Simulation summary

In6Se7 (P21/m), -0.8% uniaxial deformation along [010]; r²SCAN; a 9.549 Å; unit-cell edge length b 4.063 Å; lattice parameter c 17.97 Å; crystal density 6.023 g/cm3; mean nearest-neighbor separation 2.727 Å; shortest Se–neighbor distance in the first coordination shell 2.656 Å; vs experiment: In6Se7 (P21/m): a = 9.433, b = 4.068 Å (300 K, powder X-ray diffraction, on the paper's own axes)
Ti3CrMo2N6 (P-6); RPBE; average DOS within approximately ±0.4 eV of the Fermi level 0.292 states/eV per atom; spin polarisation in the vicinity of the Fermi level 29.41 %; largest on-site spin moment 0.712 μB